First-principles data

With r²SCAN, we obtain for intermetallic CsThAu4 (P6/mmm) (wavelength: 633, thickness: 10) a C* of 14, a solar absorption efficiency of a flat surface of 49 %, a T_vis (daylight, 10 nm thick film) of 55 %, a hyperbolic window width ΔE of 0.39 eV and a reflectivity difference ΔR between polarisations at λ = 633 nm of 40 points.

With r²SCAN, at 300 K with vibrations, we obtain for Ba2H3Br (P-3m1) a mean atomic volume at T = 300 K (r²SCAN, lattice vibrations included) of 22.63 Å^3/atom. In experiments on Ba2H3Br (P-3m1), the volume is 21.56 Å³/atom (diffraction).

With Boltzmann equation in r²SCAN+rVV10, with Zr's mass set to 118.7, we obtain for ZrSnSe2S2 (P-3m1) (temperature: 300, mass of: Zr, mass: 118.7) a Tr(κph)/3 at T = 300 K from the phonon Boltzmann equation at the r2SCAN level, with one atomic species assigned a different mass of 8.25 W/m-K, a largest eigenvalue of κ_lat (r2SCAN, phonon BTE, T = 300 K, one element's mass altered) of 11.84 W/m-K, a κ_lat along the lowest-conductivity axis (T = 300 K, BTE, r²SCAN, mass of one atomic species changed) of 1.07 W/m-K, a ratio of κph along the most conductive direction to that along the least conductive at 300 K with one element assigned a different mass (Boltzmann transport, r²SCAN meta-GGA) of 11.03, an isotopically pure average lattice thermal conductivity at 300 K (r2SCAN, BTE, one element's mass changed) of 8.42 W/m-K and a r²SCAN BTE mode-averaged phonon linewidth normalized by frequency at 300 K with mass substitution on one element of 2.9 %.

With r²SCAN, we obtain for ZrTiAs (I4/mmm) a λep⟨(ħω)²⟩ with the r²SCAN functional of 151 meV² and an ωln of 23.3 meV.

Calculations on barium tin germanide (BaSnGe4) (P6/mmm) with r²SCAN yield a V/N of 24.4 Å^3/atom.

With HSE06, we obtain for Sn3Pt4Sb2Se3 (R3) a calculated energy band gap of 0.43 eV.

With HSE06, we obtain for Sb3O5F3 (P1) a calculated energy band gap of 4.21 eV.

Calculations on lead hafnium fluoride (PbHfF6) (R-3) with r²SCAN (remark: without LO-TO splitting) yield a highest-frequency Γ mode without LO–TO splitting of 620 cm^-1.